Calculated properties

- AuPbAs (No. 156), keeping the AuSnAs lattice: DFT (PBEsol) calculated band gap 0.00 eV
- PdRh2Ga3 (P4/mmm): PBEsol+DMFT calculated band gap 0.00 eV
- BaMoO4 (No. 63), keeping the SrMoO4 lattice: GW (G0W0@PBEsol) calculated band gap 6.13 eV; vs lab value: unstrained BaMoO4 (scheelite, I41/a): optical gap = 4.3 eV (powder, solid-state synthesis at 900 C, crystallite size 154 nm, UV-Vis absorption)
- ordered Ga0.5Al0.5N (No. 156), P = 6 GPa: DFT (PBEsol) calculated band gap 3.05 eV
- MgSiO3 post-perovskite, -2% [010] uniaxial strain: RS-DDH calculated band gap 8.46 eV; vs lab value: unstrained MgSiO3 (enstatite, Pbca): band gap = 8.8 eV (300 K, normal-incidence specular reflectance)
- Al4SiC4 (P63mc), +1.5% biaxial strain in the (0001) plane, other dimensions held: DD-PBE0 calculated band gap 1.96 eV; vs lab value: unstrained Al4SiC4 (hexagonal wurtzite-type Al4SiC4, P63mc): band gap = 2.5 eV (phase modulated spectroscopic ellipsometry)
- VPdGa (No. 189): DFT-LDA calculated band gap 0.00 eV
- ScPd2Al3 (No. 191): DFT (PBEsol) calculated band gap 0.00 eV
- Co4In3Ge (Pmmm): PBEsol+SOC calculated band gap 0.00 eV
- CsRbNaAlH6 (No. 216): HISS calculated band gap 3.77 eV
- CuInS2 (No. 12): HSE06 hybrid DFT calculated band gap 2.14 eV; vs lab value: CuInS2 (tetragonal, I-42d): band gap = 1.5 eV (direct)
- Al2PSb (R3m), at 1 GPa: mTASK calculated band gap 1.53 eV
- Ca3InAsO3 (No. 194): DFT (PBEsol) (remark: doubtful: the gap is so narrow that the bands may be crossed or inverted) calculated band gap 0.09 eV
- MgZr2Rh (No. 99), +1.5% [110] uniaxial strain: MS-B86bl calculated band gap 0.00 eV
- Ta2W3Ni (No. 166): HSE06 hybrid DFT calculated band gap 0.00 eV
- ordered Hf2Nb2Al0.5In0.5 (No. 65): HSE06 hybrid DFT calculated band gap 0.00 eV
- ZrTi3F8 (R3m): DD-PBE0 calculated band gap 2.08 eV
- Ga5AlN6 (Cmmm), +2% biaxial strain in the (001) plane: HSE06 hybrid DFT calculated band gap 1.84 eV
- YPtAuAg (I-4m2), +0.5% uniaxial strain along [001]: DFT-LDA calculated band gap 0.00 eV
- HfSnO4 (Cmmm), -4.5% biaxial strain in the (001) plane, other dimensions held: HSE06 hybrid DFT calculated band gap 4.84 eV
- LiCO3 (No. 167): DFT-LDA calculated band gap 0.00 eV
- ordered HfPtSe3.5Te0.5 (No. 156), P = 8 GPa: vdW-DF3-opt1 calculated band gap 0.00 eV
- Ti4C3N (P4/mmm): HSE06 hybrid DFT calculated band gap 0.00 eV
- CsScCdF6 (P312): DD-r2SCANH calculated band gap 11.10 eV